Simulation summary

Measurements on unstrained AuSn (P63/mmc) find a volume of 22.35 Å³/atom (diffraction). With HSE06, we obtain for δ-AuSn (P63/mmc) (-2% biaxial strain in the (0001) plane) an atomic volume of 22 Å3/atom.